First-principles data

| Compound | Symmetry | System | Method | Remark | Result | measured |
|---|---|---|---|---|---|---|
| In4PtGd | Pmma, orthorhombic | - | PBE+U | - | largest spin moment on one atom 6.960 μB | - |
| L10 NiPt | P4/mmm | - | r²SCAN | doubtful | largest spin moment on one atom 0.930 μB | Ni0.5Pt0.5 (alloy, Fm-3m): ordered moment = 0.28 μB (for Ni, magnetic diffuse neutron scattering) |
| cubic CoLaO3 | Pm-3m, cubic | at 10 GPa | GGA-PBEsol | doubtful | largest spin moment on one atom 1.271 μB | - |
| RuCoSn2 | P21 | +1% biaxial strain in the (010) plane | GGA-PBE | - | largest spin moment on one atom 0.962 μB; energy relative to the unstrained cell 2.222 meV/atom; mean in-plane stress, positive in tension 2.120 GPa | - |
| MnGeO3 ilmenite | - | - | GGA-PBE | - | largest spin moment on one atom 4.762 μB | ordered moment = 4.6 μB (for Mn, 4.2 K, time-of-flight neutron powder diffraction) |
| MnCaF4 | I4/mcm, tetragonal | - | HSE | - | largest spin moment on one atom 4.250 μB | - |
| MnTiSr2O6 | P4/mmm, tetragonal | (001)-plane biaxial strain: +0.8% | GGA-PBEsol | not the ground state | largest spin moment on one atom 2.585 μB; energy relative to the unstrained cell 1.571 meV/atom; mean in-plane stress, positive in tension 2.889 GPa | - |
| ScBiMn2O6 | R3 | - | GGA-PBEsol | - | largest spin moment on one atom 3.919 μB | - |